Calculations on tetragonal Cs₂Zr₁₁Al₃Sb₂ [I4/mmm] with r2SCAN yield a volume of 26.0 Å³/atom.
Calculations on Rb2K2OCl2 [I4/mmm] with r2SCAN+rVV10 yield a shear modulus of 9 GPa and an E of 24 GPa.
With r2SCAN, we obtain for Sc3Al [P4/mmm] a density of 3.00 g/cc, a decomposition energy (negative if stable) of 70 meV atom⁻¹, a crystal binding energy relative to isolated atoms of 4.14 eV/atom and an electronic DOS g(EF) of 0.60 per eV per atom.
Calculations on Ac2MgSiN4 [P21/m] with HSE06 yield a theoretical smallest direct band-gap energy Eg,dir of 2.30 eV and a theoretical energy gap including spin-orbit interaction of 2.15 eV.
With r2SCAN, we obtain for rhombohedral Na₆Li₂MnO₆ [R3̄] a highest magnetic moment on any atom of 2.74 Bohr magnetons, a magnetisation μ0M of 0.21 T and an E(lowest non-FM order) − E(FM) of 1 meV per magnetic atom.
With r2SCAN, we obtain for cubic Mg₄Rh₆PtAs₆ [Im3̄m] a volume of 15.8 Å³/atom.
Calculations on CsLaTa2O7 [Pmc21] with r2SCAN yield a theoretical energy gap of 3.13 eV.
With r2SCAN+rVV10, we obtain for orthorhombic NaGeB₃ [Cmcm] a density of 3.44 g/cc, a decomposition energy (negative if stable) of -17 meV atom⁻¹ and a crystal binding energy relative to isolated atoms of 4.94 eV/atom.
Calculations on orthorhombic indium(I) tetrafluoroborate [Pnma] with r2SCAN yield a volume of 15.4 Å³/atom. When it is measured, the volume is 16.09 Å³/atom (diffraction).
With r2SCAN, we obtain for the (0 0 1) facet of tetragonal Zn₃H₂O₂ [P4̄m2] an E_vac − E_VBM of 6.19 eV.
Calculations on orthorhombic Pb₂OIF [Cmme] with HSE06 yield a theoretical energy gap of 2.97 eV.
With r2SCAN, we obtain for the (0 1 0) facet of orthorhombic K₂La(NO₃)₅·2H₂O [Fdd2] a specific surface energy of 0.25 J m-2.
With r2SCAN+rVV10, we obtain for monoclinic KScSnS₃ [P2₁/m] a magnetic moment per atom of 0.00 Bohr magnetons per atom.
Calculations on a neutral N vacancy (VN) in triclinic Mn₄AlSi₃N₈ [P1] with r2SCAN with the RPA's correction yield a V_N formation energy (RPA-corrected) of 2.02 eV.
Calculations on orthorhombic CsAgZrSe₂S [Cmcm] with r2SCAN yield a density of 5.28 g/cc, a decomposition energy (negative if stable) of 46 meV atom⁻¹ and a crystal binding energy relative to isolated atoms of 4.16 eV/atom.
Calculations on orthorhombic AlZr₃Si₂Se₃ [Pmm2] with r2SCAN yield a volume of 18.9 Å³/atom.
Calculations on rhombohedral KNbTe₂ [R3m] with r2SCAN+rVV10 yield a volume of 27.9 Å³/atom.
With r2SCAN, we obtain for Yb4Ir7As6 [Im-3m] (remark: the magnetic order is undecided) a magnetic moment per atom of 0.09 Bohr magnetons per atom.
Calculations on Cs2NaYBr6 [R-3m] with r2SCAN yield a volume of 37.0 Å³/atom. Experiment gives Cs2NaYBr6 (Fm-3m) a volume of 36.12 Å³/atom (diffraction).
With r2SCAN, we obtain for the (1 1 1̄) facet of monoclinic NaSr₃Fe₈As₈ [C2/m] a specific surface energy of 0.66 J m-2.
Calculations on tetragonal RbBaZrNbO₆ [P4/nmm] with r2SCAN yield a volume of 14.1 Å³/atom.
Calculations on Ba3SrCu8Te8 [Pm] with r2SCAN yield a theoretical smallest direct band-gap energy Eg,dir of 0.88 eV.
Calculations on trigonal Cs₆AgI₅ [P3̄m1] with r2SCAN+rVV10 yield a volume of 46.0 Å³/atom.
Calculations on Bi2WO6 [Aea2] with HSE06 yield a volume of 14.1 Å³/atom. Experimentally, Bi2WO6 (Pca21) has a volume of 13.55 Å³/atom (diffraction).
Calculations on K3AuO2 [P41212] with r2SCAN yield a shear modulus of 15 GPa and an E of 38 GPa.
With r2SCANh, we obtain for tetragonal Pb₁₆PdZr₃Ti₁₂O₄₈ [P4mm] a theoretical energy gap of 1.92 eV.
With a calculation of effective masses (r2SCAN on HSE06's structure, without spin-orbit coupling), we obtain for rhombohedral Pb₂HfSnO₆ [R3] an absolute CBM offset between spin channels of 0.00 eV, an interband spacing to the next-higher band at the electron band edge of 1.63 eV, a minimum VB1–VB2 splitting over states near the VBM of 0.31 eV, a minimum eigenvalue of the hole effective-mass tensor of 1.24 m_e, a maximum eigenvalue of the hole effective-mass tensor of 1.30 m_e and an abs(Ev↑ − Ev↓) of 0.00 eV.
With r2SCAN, we obtain for the (1 0 0) facet of monoclinic TaNb₈Te [P2₁/c] (slab: large) a ΔE_H* (r2SCAN) of -0.58 eV, a ΔE_Cl* (r2SCAN) of -0.66 eV and an E_ads(H) − E_ads(Cl) (r2SCAN) of 0.08 eV.
Calculations on orthorhombic pentalithium aluminate [Pmmn] with r2SCAN yield a theoretical energy gap of 5.77 eV.
Calculations on cubic Tm₈Ni₃Pt₂₁ [Fm3̄m] with r2SCAN (remark: 4f moments left out; the magnetic order is undecided) yield a highest magnetic moment on any atom of 0.64 Bohr magnetons, a magnetisation μ0M of 0.05 T, a spin polarization ratio at the Fermi energy (absolute value) of 27 % and an E(lowest non-FM order) − E(FM) of 3 meV per magnetic atom.
Calculations on hexagonal Re₂PtC [P6₃/mmc] with r2SCAN yield a magnetic moment per atom of 0.00 Bohr magnetons per atom.
With r2SCAN, we obtain for the (2 0 1̄) facet of monoclinic LiAgZn₄Al₂O₈ [P2₁] a specific surface energy of 0.92 J m-2.